First-principles data

According to PET-MAD-S 1.6 (machine-learned potential), monoclinic Sn4SSeTe2 [P2/m] has a Hill shear modulus of 23.06 GPa and a modulus of elasticity (Hill average) of 58.79 GPa.
At the PET-OMAD-S (machine-learned potential) level, zinc blende ScN [F-43m] (at 4.5 GPa) shows an average volume per atom of 13.7 Å³/atom. When ScN (Fm-3m) at ambient pressure is measured, the volume is 10.94 Å³/atom (diffraction).
According to PBE+U, rhombohedral Ni2SrAs2O8 [R-3] has a max. atomic spin moment m_s of 1.790 μ_B.
According to PBEsol, cubic TiS2 [Fd-3m] has an average volume per atom of 18.5 Å³/atom. Measurements on TiS2 (C2/m) find a volume of 39.12 Å³/atom (diffraction).
According to rev-vdW-DF2, trigonal PbTaCSn [P3m1] has a theoretical density of 10.16 g/cc, an average nearest-neighbor distance ⟨d_NN⟩ of 2.386 Å, an a-axis lattice constant of 3.354 Å, a lattice parameter c of 26.13 Å and a mean radius of the first coordination shell around the tantalum site of 2.052 Å.
According to PBE+U, monoclinic Cr2La2GeO9 [C2/m] has an average volume per atom of 12.7 Å³/atom.
According to LDA, monoclinic ordered PtGe0.25Si0.75 [Pm] has a density of states within about 0.2 eV of the Fermi energy of 0.231 states/eV per atom.
According to PBE, hexagonal AuCaAs [P63/mmc] has a bulk modulus B_0 of 63 GPa.